Calculated properties

monoclinic tungsten diphosphide by r²SCAN → N(E) within ~0.2 eV of E_F 0.268 states/eV per atom
Ba2MnVO6 in Pmm2, +1.5% isotropic strain within the (001) plane by GGA-PBEsol → N(E) within ~0.2 eV of E_F 0.199 states/eV per atom, spin polarization ratio near the Fermi energy 22.42 %, maximum local spin moment 2.933 Bohr magnetons, mean in-plane normal stress in the tension-positive convention 3.563 GPa
MnZn in Pm-3m by RPBE (remark: not the ground state) → N(E) within ~0.2 eV of E_F 0.677 states/eV per atom, Fermi-surface average of v_F 3.546 10⁵ m/s, spin polarization ratio near the Fermi energy -19.03 %, elastic constant C11 46.85 GPa, elastic constant C12 58.87 GPa, elastic constant C44 96.84 GPa
Ge2Si3C5 in R3m by rev-vdW-DF2 → N(E) within ~0.2 eV of E_F 0.126 states/eV per atom
InGaPSb in P3m1 by r²SCAN → N(E) within ~0.2 eV of E_F 0.128 states/eV per atom
HfTiIr2Si4 in Pm, [010] axis strained uniaxially by -3% by rVV10 → N(E) within ~0.2 eV of E_F 0.566 states/eV per atom, elastic strain energy 5.132 meV per atom, σ (uniaxial, tension positive) -3.479 GPa
La3GaBr3 in Pm-3m by GGA-PBEsol → N(E) within ~0.2 eV of E_F 0.313 states/eV per atom
Cr2Tl in I4/mmm by DFT-LDA → N(E) within ~0.2 eV of E_F 0.939 states/eV per atom, Fermi-surface average of v_F 2.927 10⁵ m/s
Pt3Au in Cmmm by DFT-LDA → N(E) within ~0.2 eV of E_F 1.163 states/eV per atom
TaRuCo2 in P4/mmm by SCAN → N(E) within ~0.2 eV of E_F 0.852 states/eV per atom, Fermi-surface average of v_F 3.526 10⁵ m/s
cubic perovskite SrNbO3, -1% isotropic strain within the (001) plane by GGA-PBE → N(E) within ~0.2 eV of E_F 0.246 states/eV per atom, elastic strain energy 3.199 meV per atom, mean in-plane normal stress in the tension-positive convention -3.770 GPa
VMnNiGe in F-43m, under 16 GPa pressure by LDA (VWN) → N(E) within ~0.2 eV of E_F 1.424 states/eV per atom, Fermi-surface average of v_F 1.842 10⁵ m/s, spin polarization ratio near the Fermi energy 6.52 %, maximum local spin moment 0.186 Bohr magnetons
tantalum phosphide in P-6m2 by revPBE → N(E) within ~0.2 eV of E_F 0.150 states/eV per atom, Fermi-surface average of v_F 4.020 10⁵ m/s
rock-salt erbium antimonide in Fm-3m, +2% biaxial (111) strain at constant perpendicular cell length by GGA-PBE → N(E) within ~0.2 eV of E_F 2.289 states/eV per atom, Fermi-surface average of v_F 1.090 10⁵ m/s, spin polarization ratio near the Fermi energy -77.76 %, maximum local spin moment 2.597 Bohr magnetons, elastic strain energy -103.9 meV per atom, mean in-plane normal stress in the tension-positive convention 2.084 GPa; vs expt.: unstrained ErSb (Fm-3m): ordered moment 7 μB (powder, for Er, neutron diffraction)
Pt2GeSi in Pmm2 by GGA-PBE → N(E) within ~0.2 eV of E_F 0.541 states/eV per atom, Fermi-surface average of v_F 5.579 10⁵ m/s
NbTi3C4 in Pmmm, +2.4% biaxial (001) strain at constant perpendicular cell length by r²SCAN+rVV10 (remark: doubtful: the k-mesh, or the interpolation on it, may be too coarse) → N(E) within ~0.2 eV of E_F 0.233 states/eV per atom
Ga4N3Sb in P3m1, under 2 GPa pressure by rev-vdW-DF2 → N(E) within ~0.2 eV of E_F 0.146 states/eV per atom
ScMnCo in Imma by WC (remark: not the ground state) → N(E) within ~0.2 eV of E_F 0.919 states/eV per atom, spin polarization ratio near the Fermi energy 4.67 %, maximum local spin moment 0.997 Bohr magnetons
Hf3Zr2N5 in R-3m, under 12 GPa pressure by GGA-PBEsol → N(E) within ~0.2 eV of E_F 0.308 states/eV per atom
NiTe, sheet, +2.4% biaxial strain in its plane by r²SCAN → N(E) within ~0.2 eV of E_F 0.805 states/eV per atom, mean normal membrane stress (tension positive) 1.036 N/m
RuCu in P-6m2, at the lattice parameters of CoCu by GGA-PBE → N(E) within ~0.2 eV of E_F 1.035 states/eV per atom, Fermi-surface average of v_F 4.353 10⁵ m/s
RuCoPtNi in Pmmm by r²SCAN → N(E) within ~0.2 eV of E_F 0.441 states/eV per atom, Fermi-surface average of v_F 4.990 10⁵ m/s, spin polarization ratio near the Fermi energy -22.49 %, maximum local spin moment 2.249 Bohr magnetons
PtPdNi2Si4 in Pm, -1% isotropic strain within the (010) plane by PW91 → N(E) within ~0.2 eV of E_F 0.338 states/eV per atom, elastic strain energy 1.573 meV per atom, mean in-plane normal stress in the tension-positive convention -1.649 GPa
NbTa3P4 in Pm by SCAN → N(E) within ~0.2 eV of E_F 0.366 states/eV per atom
Ti2Ta2Si3Ge in Pmm2 by GGA-PBE → N(E) within ~0.2 eV of E_F 0.503 states/eV per atom
Co3Ir in Pmm2 by DFT-LDA → N(E) within ~0.2 eV of E_F 1.239 states/eV per atom, spin polarization ratio near the Fermi energy -6.77 %, maximum local spin moment 1.723 Bohr magnetons
WRuP2 in Pmn21, shear strain of +4.5% between the [100] and [001] directions by GGA-PBE → N(E) within ~0.2 eV of E_F 0.614 states/eV per atom
TaNbO4 in Cmmm by DFT-LDA → N(E) within ~0.2 eV of E_F 0.481 states/eV per atom
TaRhCo2 in P4/mmm, +0.75% isotropic strain within the (100) plane by GGA-PBE → N(E) within ~0.2 eV of E_F 0.815 states/eV per atom, Fermi-surface average of v_F 3.097 10⁵ m/s, elastic strain energy 1.776 meV per atom, mean in-plane normal stress in the tension-positive convention 2.644 GPa
europium digermanide in P6/mmm by DFT-LDA (remark: doubtful) → N(E) within ~0.2 eV of E_F 0.764 states/eV per atom, spin polarization ratio near the Fermi energy 47.81 %
NiSi in Fm-3m by DFT-LDA → N(E) within ~0.2 eV of E_F 0.548 states/eV per atom, Fermi-surface average of v_F 8.306 10⁵ m/s, ΔE relative to P213 513.2 meV per atom
Pd3Cu in Cmmm by GGA-PBE → N(E) within ~0.2 eV of E_F 1.094 states/eV per atom